Eu3InO (space group Pm-3m, cubic) by DFT (PBEsol) => average volume per atom 24.0 Å^3/atom
ordered Ag2ZnIn0.5Ga0.5 (space group Cmmm, orthorhombic), +0.75% [001] uniaxial strain by r2SCAN meta-GGA => average volume per atom 17.1 Å^3/atom
Ba2Mg2Al (space group C2/m, monoclinic) by PET-OMat-S (machine-learned potential) => average volume per atom 35.8 Å^3/atom
Mg7Ga (space group P-6m2, hexagonal) by BEEF-vdW => average volume per atom 22.0 Å^3/atom
CaAsH (space group P21/m) by PBEsol+SOC => average volume per atom 18.2 Å^3/atom
GeCdZn5Se7 (space group R3m, rhombohedral) by r2SCAN meta-GGA => average volume per atom 24.6 Å^3/atom
MgPb2I6 (space group C2/m, monoclinic), -1.5% [010] uniaxial strain by PET-MAD-S 1.6+D3(BJ) (machine-learned potential) => average volume per atom 39.9 Å^3/atom
Ag2Pd3Zn (space group P4/mmm, tetragonal) by PET-OMat-S (machine-learned potential) => average volume per atom 15.9 Å^3/atom
HfScZn2 (space group Fm-3m, cubic) by vdW-DF3-opt1 => average volume per atom 17.5 Å^3/atom
Ba2PdCuP2 (space group P-6m2, hexagonal) by DFT-LDA => average volume per atom 22.6 Å^3/atom
Ta2Nb3VAsP5 (space group Cm, monoclinic) by DFT (PBEsol) => average volume per atom 15.4 Å^3/atom
BaBiAsO6 (space group P312, trigonal) by DFT (PBEsol) => average volume per atom 15.4 Å^3/atom
Ti3W2Al (space group P4/mmm) by DFT (PBEsol) => average volume per atom 15.7 Å^3/atom
NaVOCl4 (space group C2, monoclinic) by BEEF-vdW => average volume per atom 24.3 Å^3/atom
Na4AlInI6 (space group C2/m) by PET-OMat-S (machine-learned potential) => average volume per atom 37.0 Å^3/atom
LiScNiSn (space group F-43m) by rVV10 => average volume per atom 16.0 Å^3/atom
Mg2CdN2 (space group I4/mmm, tetragonal) by PET-OMat-S (machine-learned potential) => average volume per atom 13.3 Å^3/atom
Al2B4N5Sb (space group R3) by DFT (PBEsol) => average volume per atom 9.8 Å^3/atom
SrZn (space group Cmcm, orthorhombic) by r2SCAN meta-GGA => average volume per atom 31.3 Å^3/atom
Na2AlF5 (space group P4/mmm, tetragonal) by HSE06 hybrid DFT => average volume per atom 13.6 Å^3/atom
PN (space group P1, triclinic) by PET-OMat-S+D3(BJ) (machine-learned potential) => average volume per atom 20.0 Å^3/atom
Rb4HCl3 (space group Cmmm), at 6 GPa by DFT-LDA => average volume per atom 25.7 Å^3/atom
LaPbSbO6 (space group P312, trigonal) by r2SCAN meta-GGA => average volume per atom 14.9 Å^3/atom
PdAl2 (space group Fm-3m, cubic) by r2SCAN meta-GGA => average volume per atom 17.1 Å^3/atom
K2LiScI2Br4 (space group I4/m, tetragonal) by r2SCAN meta-GGA => average volume per atom 32.2 Å^3/atom
CuCdGaS3 (space group Cm, monoclinic) by HSE06 hybrid DFT => average volume per atom 21.0 Å^3/atom
La3Ti3Al2C2 (space group Fmmm, orthorhombic) by DFT (PBEsol) => average volume per atom 20.2 Å^3/atom
BiInSb2S6 (space group Cm) by PBEsol+D3(BJ) => average volume per atom 22.5 Å^3/atom
La2Au (space group P-3m1, trigonal) by SCAN => average volume per atom 34.7 Å^3/atom
Al2WO6 (space group P-31m), at 5 GPa by PET-MAD-S 1.6 (machine-learned potential) => average volume per atom 9.1 Å^3/atom
TiCu4Al3 (space group P4/mmm, tetragonal) by DFT (PBEsol) => average volume per atom 13.1 Å^3/atom
wurtzite GaP (space group P63mc, hexagonal) by rMS-RPBEl => average volume per atom 20.8 Å^3/atom [measured: GaP (F-43m): volume = 20.24 Å³/atom (diffraction)]